First-principles data

AuCs₂H₅ [I4mm], -2% biaxial strain in the (001) plane | HSE06 hybrid DFT | electron band mass: 0.72 m_e
Sn3SiO8 [I-42m], on the lattice of Zr3SiO8 | vdW-DF2 | electron band mass: 0.10 m_e
AlSiO₃ [P3̄1m], -2% uniaxial strain along [1-100] | DFT (PBEsol) | electron band mass: 1.14 m_e
SrCu2O4 [I41/a], +2.4% shear strain between [110] and [001] | r2SCAN meta-GGA (remark: doubtful: two programs disagree under PBEsol) | electron band mass: 5.88 m_e
TaBi₂SbO₈ [P2/c] | r2SCAN meta-GGA | electron band mass: 1.13 m_e
1:2 ordered perovskite Ta₂MgBa₃O₉ | r2SCAN meta-GGA | electron band mass: 0.74 m_e
gamma-InSe [R3m], -1% uniaxial strain along [1-100] | rev-vdW-DF2 (remark: doubtful: the gap is so narrow that the bands may be inverted) | electron band mass: 0.05 m_e [observed: unstrained InSe (gamma polytype, rhombohedral, R3m): electron mass = 0.138 m_e (in the basal plane, cyclotron mass measurement)]
SrCaZnP2 [Cmc21] | vdW-DF | electron band mass: 0.34 m_e
GaZnAgS₃ [Cm], +1% biaxial strain in the (001) plane | DFT-LDA | electron band mass: 0.13 m_e
K7NaO4 [Imm2] | DFT-LDA | electron band mass: 0.33 m_e
Al₇InAs₇P [Cm] | DFT (PBEsol) (remark: doubtful) | electron band mass: 0.32 m_e
CS₂ [Pa3̄] | HSE06 hybrid DFT | electron band mass: 1.94 m_e
AlInZn₃Se₆ [R3], -1.5% biaxial strain in the (0001) plane | DFT-LDA | electron band mass: 0.12 m_e
Mn₂GeSe₄ [I4̄2m] | HLE16 | electron band mass: 0.91 m_e
ZnCd₂MgTe₄ [R3m], -2.25% biaxial strain in the (0001) plane | DFT (PBEsol) | electron band mass: 0.09 m_e
C4H6N4O3S2 [P-1] | r²SCAN+D4 | electron band mass: 2.99 m_e
HfTeSe4 [P2/m] | HSE06 hybrid DFT | electron band mass: 0.19 m_e
C16H11BrO [P21/c], at 0.5 GPa | rVV10 (remark: doubtful) | electron band mass: 6.80 m_e
SeO2Cl2 [Fdd2], at 8 GPa | BLYP+D3(BJ) (remark: doubtful: it relaxed to a cell whose proportions differ from the given one's by over 8%) | electron band mass: 0.45 m_e
C₁₄H₁₄N₄O₄ [P1̄] | HSE06+D3(BJ) (remark: doubtful) | electron band mass: 3.57 m_e
AlKSe₂ [I4/mcm], +2.4% biaxial strain in the (001) plane, other dimensions held | r2SCAN meta-GGA | electron band mass: 0.24 m_e
Mg₆Te₅Se [C2/m], -3.6% uniaxial strain along [010] | HSE06 hybrid DFT | electron band mass: 0.23 m_e
SiO₂ [P6₃22] | r2SCAN meta-GGA | electron band mass: 0.57 m_e [observed: SiO2 (amorphous): electron mass = 0.5 m_e (film, tunnelling effective mass, thermally grown thin oxide, Fowler-Nordheim tunnelling)]
AuCsSe₂ [P4/mbm] | r2SCAN meta-GGA | electron band mass: 0.56 m_e
PbS [Cmcm] | rev-vdW-DF2 (remark: doubtful) | electron band mass: 0.17 m_e [observed: PbS (Fm-3m): electron mass = 0.1 m_e]
PbHOBr [P6₃mc] | HSE06 hybrid DFT | electron band mass: 0.45 m_e
InCdAsS [R3m] | r2SCAN meta-GGA | electron band mass: 0.06 m_e
SnAg₂CaSe₄ [I4̄2m] | r2SCAN meta-GGA | electron band mass: 0.17 m_e
Si₂PN₃ [P2₁] | DFT (PBEsol) | electron band mass: 0.52 m_e
Ag2AlGaSe4 [I-4] | DFT (PBEsol) | electron band mass: 0.08 m_e
SrCF [C2/m], -4.5% biaxial strain in the (001) plane, other dimensions held | GLLB-SC | electron band mass: 0.91 m_e
Ta₂NiCl₁₂ [P1̄], -2.4% uniaxial strain along [100] | r²SCAN+rVV10 (remark: doubtful) | electron band mass: 3.86 m_e